Simulation summary

formula; space group; case; functional; remark; result; lab value
trigonal Ba35GeO36; No. 156; -; DFT-r2SCAN; -; volume 20.7 Å³/atom; -
tetragonal Zr5Ni2Sb; No. 140; -; DFT-r2SCAN; -; "density 7.23 g/cm³; energy above competing phases 79 meV/atom; cohesive energy 5.50 eV/atom; states at Fermi level 0.87 per eV per atom"; -
orthorhombic TlAuSe (110) surface; No. 63; -; DFT-r2SCAN; -; surface energy 0.14 J/m2; -
La2Hf2O7 pyrochlore; -; -; DD-RSH-CAM with spin-orbit coupling; -; calculated band gap 7.12 eV; La2Hf2O7 (Fd-3m): band gap 5.6 eV (film, photoconductivity)
BaMn3Co8Ge3As2; P4/mmm; -; DFT-r2SCAN; the magnetic order is undecided; "largest atomic moment 3.19 μB; magnetisation 0.00 T; size of the spin polarisation at Fermi level 0.00 %; lead of parallel spins over the best other order -4 meV per magnetic atom"; -
monoclinic Cs4Sn2Te7; No. 5; -; r2SCAN+rVV10; -; bulk modulus 10 GPa; -
NaGaSi2O6 clinopyroxene; -; -; DFT-HSE06; -; calculated least direct gap 6.56 eV; -
cubic BiSbS3; No. 198; -; r2SCAN+rVV10; -; calculated least direct gap 1.42 eV; -
trigonal Ac4O5Te; No. 164; -; DFT-r2SCAN; -; "shear modulus 39 GPa; Young's modulus 104 GPa"; -
rhombohedral Ni(NO3)2; No. 148; -; r2SCAN+U+rVV10; -; volume 11.7 Å³/atom; Ni(NO3)2 (Pa-3): volume 10.85 Å³/atom (diffraction)
K2MoO4; C2/m; -; DFT-r2SCAN; -; "electron self-trapping energy 1.00 eV; depth of the self-trapped electron's level 2.32 eV; depth of the level of an electron self-trapped on Mo 2.32 eV"; -
α-Ti3SiC2; -; -; DFT-r2SCAN; -; "shear modulus 149 GPa; Young's modulus 356 GPa"; shear modulus 133 GPa (approximate value), Young's modulus 320 GPa
MnFeAs; F-43m; -; DFT-r2SCAN; -; formation energy -0.08 eV/atom; -
tetragonal KW4N5 (110) surface; No. 123; -; r2SCAN+rVV10; -; surface energy 0.91 J/m2; -
K2Fe2SnSi5O16; P1; -; r2SCAN+U; -; volume 15.2 Å³/atom; -
tetragonal SrCu2O2; No. 141; -; DFT-HSE06; -; "calculated least direct gap 3.19 eV; calculated band gap with spin-orbit coupling 3.14 eV"; band gap 3.3 eV, band gap 3.3 eV (298 K)
orthorhombic Cs5Ba4Ta4O16 (010) surface; No. 65; -; r2SCAN+rVV10; -; surface energy 0.06 J/m2; -
monoclinic LiAlSiTe2Se2; No. 5; start: r²SCAN; G0W0@r2SCAN; -; "least direct gap by G0W0 from r2SCAN 3.43 eV; excess of the least direct gap over the band gap by G0W0 from r2SCAN 0.05 eV"; -
monoclinic CuZnAl2GeSi2BN8; No. 7; -; DFT-HSE06; -; "calculated band gap with spin-orbit coupling 3.75 eV; energy above competing phases 99 meV/atom"; -
cubic antiperovskite Na3OI; -; -; DFT-r2SCAN; -; formation energy -1.43 eV/atom; -
monoclinic Co7PtAs16O48; No. 12; -; r2SCAN+U; -; bulk modulus 163 GPa; -
hexagonal Y2Ir6Ga9; No. 191; -; DFT-r2SCAN; -; formation energy -0.51 eV/atom; -
monoclinic Na3AuAl4Si8O24; No. 3; -; DFT-r2SCAN; -; calculated band gap 3.17 eV; -
tetragonal Sr2Al7Ge (001) surface; No. 123; differently terminated; DFT-r2SCAN; -; surface energy 0.71 J/m2; -